PET-MAD-S 1.6 (machine-learned potential) gives a (11-20)-oriented Mg2BiN surface in R-3m, #166 (thickness t = 9.9 Å) an E_surf of 1.04 J m⁻².

r2SCAN gives a (110)-oriented calcium tin oxide surface in Cmcm, #63 (thickness t = 9.0 Å) a calculated E_g of 2.15 eV. In the lab, bulk CaSnO3 (Pnma) shows an optical gap of 4.44 eV (at an unstated temperature).

MACE-MPA-0+D3(BJ) (machine-learned potential) predicts that Zn6AgTi7O21 in R3, #146 (well-separated dopants) has a pairwise interaction energy ΔE_int (positive = repulsive) of 0.204 eV.

MACE-MPA-0 (machine-learned potential) predicts that In replacing Cu in low-temperature orthorhombic lanthanum cuprate (1 in every 4 substituted) has a substitution energy E_sub of -0.92 eV.

PBEsol gives a (100)-oriented KCuFCl2 surface in I4/mcm, #140 (thickness t = 3.5 Å) (remark: doubtful) a density of electronic states g(E) within roughly 0.2 eV on either side of the Fermi level of 0.252 states/eV per atom.

HSE06 predicts that In2Ga2P3As in Cm, #8 has a calculated largest energy gap near the Fermi level of 1.309 eV and a calculated energy separation between the highest filled and lowest empty states of 1.309 eV.

LDA gives orthorhombic barium disilicide in Pnma, #62 a calculated largest energy gap near the Fermi level of 0.734 eV and a calculated energy separation between the highest filled and lowest empty states of 0.734 eV. Experimentally, BaSi2 (Pnma) has a band gap of 1.3 eV.

optB88-vdW gives W5RuIr4 in P4/mmm, #123 a density of electronic states g(E) within roughly 0.2 eV on either side of the Fermi level of 0.590 states/eV per atom.

HSE06 predicts that a neutral Ni-on-Mg antisite in MgNi3B in Pm-3m, #221 (35-atom host supercell) (remark: doubtful: the average over energy may be far from the value at the Fermi level itself, and can even change the other way) has a density of electronic states g(E) within roughly 0.4 eV on either side of the Fermi level of 0.419 states/eV per atom.

r2SCAN gives Cd replacing Au in CaAu2In in Fm-3m, #225 (1 in every 16 substituted) a density of electronic states g(E) within roughly 0.4 eV on either side of the Fermi level of 0.354 states/eV per atom.

MS-PBEl gives Pd3TeS2 in R32 (remark: doubtful: it includes the strain energy of another functional's geometry) a ΔE_mix vs. P63/mmc PdTe and P63/mmc PdS of 36.28 meV atom⁻¹.

PET-OMAD-S (machine-learned potential) predicts that a neutral Zr vacancy (next to 3 C and 3 N) in Zr7C2N5 in P-1 (28-atom cell, from the pure elements) has a defect formation energy of 5.65 eV.

PET-OMat-S (machine-learned potential) gives Sc6SnGeS4 in C2/m a mean atomic volume of 19.4 Å³ per atom.

PBEsol predicts that a (100)-oriented MnP-type rhodium monoarsenide surface (thickness t = 8.4 Å) has a work function φ of 4.87 eV.

PBEsol predicts that Mg replacing Na (site 1 of 2) in KNa2SbCl6 in R3, #146 (1 in every 8 substituted) has a lattice parameter along the a axis of 7.111 angstrom, a length of lattice vector c of 19.01 angstrom, a mean distance between the dopant and its 6 nearest neighbours of 2.518 angstrom and an atomic volume change ΔΩ/Ω_0 of -1.322 %.

N12-SX predicts that a (001)-oriented Mg3WO6 surface in P21/c, #14 (thickness t = 11.3 Å) has an IP of 6.81 eV.

vdW-DF-cx predicts that a (11-20)-oriented Rb2KRhCl6 surface in P-3m1, #164 (thickness t = 10.5 Å) has an IP of 5.53 eV.

r2SCAN predicts that a (001)-oriented RhNi5Cu6 surface in P2/m, #10 (thickness t = 12.3 Å) (remark: doubtful) has an E_surf of 1.84 J m⁻².

TPSS predicts that Re replacing Ti in titanium mononitride (1 in every 16 substituted) (remark: doubtful: it includes the strain energy of another functional's geometry) has a substitution energy E_sub of 4.97 eV.

B1WC gives Sr2Pb4O4BrCl3 in P1, #1 (remark: doubtful: it includes the strain energy of another functional's geometry) a ΔE_mix vs. C2/m SrPb2O2Cl2 and C2/m SrPb2O2Br2 of 0.802 meV atom⁻¹.

r2SCAN gives SnPtO4 in Cmmm, #65 an E_f of -1.22 eV per atom.

r2SCAN predicts that Pb replacing As (site 2 of 3) in Sr2PtCu3As4 in P-4m2, #115 (6.25% Pb doping) has a density of electronic states g(E) within roughly 0.4 eV on either side of the Fermi level of 0.365 states/eV per atom.

AM05 gives Pb replacing In (site 3 of 4) in In4NP2As in P1, #1 (1 in every 16 substituted) (remark: doubtful: it includes the strain energy of another functional's geometry) a substitution energy E_sub of 0.81 eV.

PBEsol gives Ti8In in I4/mmm, #139 a density of electronic states g(E) within roughly 0.2 eV on either side of the Fermi level of 1.219 states/eV per atom.

DD-r2SCANH gives a neutral Si-on-Cl antisite (site 1 of 2) in silicon dichloride in Pnma, #62 (24-atom host supercell) (remark: doubtful) a calculated largest energy gap near the Fermi level of 2.208 eV.

HSE06 predicts that Al substituting for Si (site 2 of 2) in Mg3Y2Si3N8 in Pm (1 in 6) has a substitution energy E_sub of 1.75 eV.

HSE06 gives Sn substituting for Ta in beta-Li3TaO4 in C2/c (1 in 4) a calculated largest energy gap near the Fermi level of 4.685 eV, a calculated energy separation between the highest filled and lowest empty states of 0.633 eV, a net μ_spin per cell of 1 μB and a highest spin magnetic moment among all atomic sites of 0.473 μB. In the lab, undoped Li3TaO4 (C2/c) shows a smallest direct gap of 4.85 eV (diffuse reflectance).

HSE06 gives Cu replacing Pt in Mg5YPt in Cmcm, #63 (1 in every 6 substituted) a substitution energy E_sub of 2.39 eV.

PBEsol+SOC predicts that a (101)-oriented La3Cr2N6 surface in I4/mmm, #139 (thickness t = 3.7 Å) has a calculated E_g of 0.00 eV.

r2SCAN predicts that C replacing N in Zr5Ge3N in P63/mcm, #193 (1 in every 4 substituted) has a substitution energy E_sub of 1.89 eV.

r2SCAN predicts that a neutral N-on-C antisite (site 1 of 2) in Hf6C3N2O in P-1, #2 (36-atom host supercell) has an average outward relaxation of the first-neighbor shell around the defect of 0.013 angstrom and a maximum host-atom displacement of 0.029 angstrom.

PBEsol predicts that a (110)-oriented TiMnRuSn surface in F-43m, #216 (thickness t = 8.7 Å) has an average nearest-neighbor distance of 2.524 angstrom, a film thickness measured between the outermost atomic centers of 7.285 angstrom and a smallest interatomic separation of 2.335 angstrom.